Simulation summary

GaSbSe2Te, sheet, +4.5% biaxial strain in its plane by GGA-PBEsol (remark: doubtful) → VBM depth below vacuum 5.68 eV
SnGeSi2O8 [P1, triclinic] by LDA → orientationally averaged effective hole mass (harmonic average) 2.497 m₀
SnSiO4 [P2, monoclinic] by GGA-PBEsol (remark: doubtful) → orientationally averaged effective hole mass (harmonic average) 5.032 m₀
VSnS4 [Cmmm], at 1 GPa by LDA → electronic density of states near the Fermi level (within about 0.2 eV) 0.478 states/eV per atom, spin polarisation in the vicinity of the Fermi level 52.66 %, largest local spin magnetic moment μ_spin 0.867 μ_B
SrCdAsI [Pmm2, orthorhombic] by PBEsol0 → calculated bandgap 2.16 eV
Ni2Ge [P63/mmc, hexagonal] by GGA-PBE → unit cell dimension a 4.028 Å, lattice parameter c 5.092 Å, D_calc 8.821 g/cm3, average distance from each atom to its closest neighbor 2.399 Å, minimum first-shell distance around Ni 2.325 Å, maximum distance from Ni to its first-shell neighbors 2.651 Å; vs experimental value: a = 3.95, c = 5.04 Å (NiAs type)
Si7C4Ge3 [R3m, rhombohedral], ε_biax = -2.25% in the (0001) plane by GGA-PBE → electronic density of states near the Fermi level (within about 0.4 eV) 0.261 states/eV per atom, ΔE vs. the undeformed cell 8.730 meV/atom, mean in-plane stress (negative in compression) -4.476 GPa
ScIn2GaO6 [R3, rhombohedral], ε_biax = -1.5% in the (0001) plane by GGA-PBEsol → calculated bandgap 2.34 eV
In2NAs [R3m, rhombohedral], ε_biax = -1.5% in the (11-20) plane by GGA-PBE → unit cell dimension a 3.898 Å, lattice parameter c 19.72 Å, D_calc 6.033 g/cm3, average distance from each atom to its closest neighbor 2.304 Å, minimum first-shell distance around N 2.173 Å, maximum distance from N to its first-shell neighbors 2.343 Å
LiPt [Pm-3m, cubic] by AM05 → elastic stiffness constant C44 76.70 GPa, Poisson's ratio (Voigt–Reuss–Hill average) 0.303, polycrystalline longitudinal elastic wave velocity vl 3.800 km/s, speed of sound (shear waves, polycrystal) 2.019 km/s, Debye temperature from elastic constants 291.4 K
calcite-type InBO3 [R-3c, rhombohedral] by r²SCAN → cell volume per atom 10.5 Å3/atom; vs experimental value: volume 10.36 Å³/atom (296 K, diffraction)
Fe2PtNi5 [Pmmm], -2.4% biaxial strain in the (100) plane by GGA-PBEsol → maximum distance from Fe to its first-shell neighbors 2.584 Å, (100) out-of-plane strain 2.678 %